DFT results

## CSiSn2 (R3m, #160), at 4 gigapascals
rev-vdW-DF2 results
electronic DOS in a window of about ±0.2 eV centered on the Fermi energy: 0.369 states/eV per atom
mean Fermi velocity ⟨v_F⟩: 7.619 10⁵ m/s

## C15 Al2Y, at 2 gigapascals
WC results
electronic DOS in a window of about ±0.2 eV centered on the Fermi energy: 0.619 states/eV per atom

## Ge2SiSn (P3m1, #156), at 3 gigapascals
rSCAN results
electronic DOS in a window of about ±0.2 eV centered on the Fermi energy: 0.053 states/eV per atom

## Ge3Pd4Si (Pm, #6)
rSCAN results
electronic DOS in a window of about ±0.2 eV centered on the Fermi energy: 0.240 states/eV per atom

## TiCoCuAl (P4mm)
vdW-DF-cx results
electronic DOS in a window of about ±0.2 eV centered on the Fermi energy: 0.684 states/eV per atom
mean Fermi velocity ⟨v_F⟩: 3.077 10⁵ m/s

## MoN2Zr (R-3m, #166), uniaxial [1-100] strain of +4.5%, laterally clamped
PBE results
electronic DOS in a window of about ±0.2 eV centered on the Fermi energy: 0.625 states/eV per atom
mean Fermi velocity ⟨v_F⟩: 3.868 10⁵ m/s
energy relative to the unstrained structure: 26.22 meV atom⁻¹
uniaxial stress (+ tensile, − compressive): 15.53 GPa

## FePt (Pm-3m, #221), at the lattice parameters of MnFe
WC results
electronic DOS in a window of about ±0.2 eV centered on the Fermi energy: 1.252 states/eV per atom
mean Fermi velocity ⟨v_F⟩: 4.331 10⁵ m/s
electron spin polarization in an energy window around E_F: -32.45 %
largest local magnetic moment (spin contribution): 1.878 Bohr magnetons
lab value: unstrained FePt (P4/mmm): ordered moment = 2.8 μB (for Fe)

## CoMnNi (P3m1), on the lattice of CoPtNi
LDA results
electronic DOS in a window of about ±0.2 eV centered on the Fermi energy: 2.204 states/eV per atom
mean Fermi velocity ⟨v_F⟩: 1.628 10⁵ m/s
electron spin polarization in an energy window around E_F: -10.62 %
largest local magnetic moment (spin contribution): 1.745 Bohr magnetons

## HfTe2 (P-3m1)
rev-vdW-DF2 results
electronic DOS in a window of about ±0.2 eV centered on the Fermi energy: 0.285 states/eV per atom
orientationally averaged unscreened plasma frequency: 2.389 eV
Drude plasma frequency for light polarized in the basal plane: 2.736 eV
intraband plasma frequency ω_p (E ∥ c): 1.464 eV
orientation-averaged ρλ product: 44.34 10⁻¹⁶ Ω m²
in-plane ρ_0 × λ (⊥ c): 34.91 10⁻¹⁶ Ω m²

## SrTe6Zr, sheet
AM05 results
electronic DOS in a window of about ±0.2 eV centered on the Fermi energy: 0.383 states/eV per atom

## GePdPtSi (Pm, #6), +0.5% (001) biaxial strain
PBE results
electronic DOS in a window of about ±0.2 eV centered on the Fermi energy: 0.261 states/eV per atom
energy relative to the unstrained structure: 0.465 meV atom⁻¹
direction-averaged in-plane stress σ_ip (positive for tension): 0.960 GPa

## L12 MnNi3
LDA (VWN) results
electronic DOS in a window of about ±0.2 eV centered on the Fermi energy: 1.263 states/eV per atom
electron spin polarization in an energy window around E_F: 11.66 %
largest local magnetic moment (spin contribution): 3.007 Bohr magnetons
lab value: ordered moment = 3.18 μB (Cu3Au type, ordered, for Mn, 298 K, neutron diffraction)

## CNNbV (P-6m2, #187)
r2SCAN results
electronic DOS in a window of about ±0.2 eV centered on the Fermi energy: 0.513 states/eV per atom
mean Fermi velocity ⟨v_F⟩: 4.711 10⁵ m/s

## Cu (Fm-3m), at 3 GPa
BLYP results
electronic DOS in a window of about ±0.2 eV centered on the Fermi energy: 0.290 states/eV per atom
mean Fermi velocity ⟨v_F⟩: 11.50 10⁵ m/s

## rock-salt ScSb (Fm-3m)
revPBE results
electronic DOS in a window of about ±0.2 eV centered on the Fermi energy: 0.178 states/eV per atom
mean Fermi velocity ⟨v_F⟩: 6.450 10⁵ m/s
isotropic shear modulus μ (Hill approximation): 34.24 GPa
modulus of elasticity (Hill average): 87.01 GPa
elastic tensor component C11: 143.6 GPa
elastic tensor component C12: 22.95 GPa

## bcc Ta, -2% (001) biaxial strain
PBEsol results
electronic DOS in a window of about ±0.2 eV centered on the Fermi energy: 1.285 states/eV per atom
mean Fermi velocity ⟨v_F⟩: 6.186 10⁵ m/s
energy relative to the unstrained structure: 13.67 meV atom⁻¹
direction-averaged in-plane stress σ_ip (positive for tension): -5.663 GPa